Calculations on the (110) surface of RhAl3 (P4/mmm) (4.0 Å film) with r²SCAN yield a density of states within about 0.2 eV of the Fermi level of 0.504 states/eV per atom.

Calculations on β-NaFeO2-type MgSiN<sub>2</sub> with vdW-DF2 yield a calculated band gap of 4.3 eV. Experimentally, it has a band gap of 5.6 eV (wurtzite-type superstructure, orthorhombic, powder, X-ray absorption and emission spectroscopy).

Calculations on the Va<sub>Si</sub><sup>×</sup> defect in ordered Ge<sub>0.75</sub>Si<sub>0.25</sub> (P-6m2) (32-atom simulation cell, Si-rich chemical potentials) with PBEsol yield a formation energy of 2.1 eV.

Calculations on Ni3Al5 (C2/m) with r²SCAN yield a density of states within about 0.4 eV of the Fermi level of 0.375 states/eV per atom.